Computed values

LaPtPdIn, slab model of the (10-10) surface, about 8 Å thick, with Ce for the outermost La
functional: GGA-PBEsol
magnetic moment per atom: 0.11 μB/atom

HZn2BO4 [P21], Fe substituting for Zn (site 2 of 2), 1 in 8
functional: MGGAC
remark: doubtful
theoretical largest energy gap near the Fermi level: 2.163 eV
experimental value: undoped HZn2BO4 (P21): band gap = 5.33 eV (powder, 295 K, diffuse reflectance)

Pt2Ni [#139], (100) surface, 4.1 Å film
functional: r²SCAN
electronic DOS in a window of about ±0.2 eV centered on the Fermi energy: 0.992 states/eV per atom
spin polarisation of the electronic states near the Fermi level: -55.99 %
largest atomic spin magnetic moment: 1.201 μB

Heusler TiFe2Al
functional: mTASK
remark: doubtful
electronic DOS in a window of about ±0.4 eV centered on the Fermi energy: 0.770 states/eV per atom
spin polarisation of the electronic states near the Fermi level: -49.80 %
largest atomic spin magnetic moment: 2.466 μB

LaYInGa [#99], neutral In-on-La antisite defect (In_La), 32-atom cell
functional: MS1
electronic DOS in a window of about ±0.4 eV centered on the Fermi energy: 0.597 states/eV per atom

Sc2VNi9 [#123], Zr on the vanadium site (Zr_V), 1 in 4
functional: r²SCAN
lattice constant a: 3.630 Å
lattice parameter c: 10.93 Å
mean distance between the dopant and its 12 nearest neighbours: 2.587 Å
volumetric strain based on volume per atom: 1.428 %

Nb4Al2CN [P-3m1], Ta substituting for Nb (next to 3 C), 1 in 16
functional: r²SCAN
lattice constant a: 3.042 Å
lattice parameter c: 14.19 Å
mean distance between the dopant and its 3 nearest neighbours: 2.154 Å
volumetric strain based on volume per atom: -0.091 %

ScHfAl4 [#216], neutral Hf vacancy (V_Hf), 48-atom cell, from the pure elements
functional: BEEF-vdW
remark: doubtful: it includes the strain energy of another functional's geometry
defect formation energy: 2.57 eV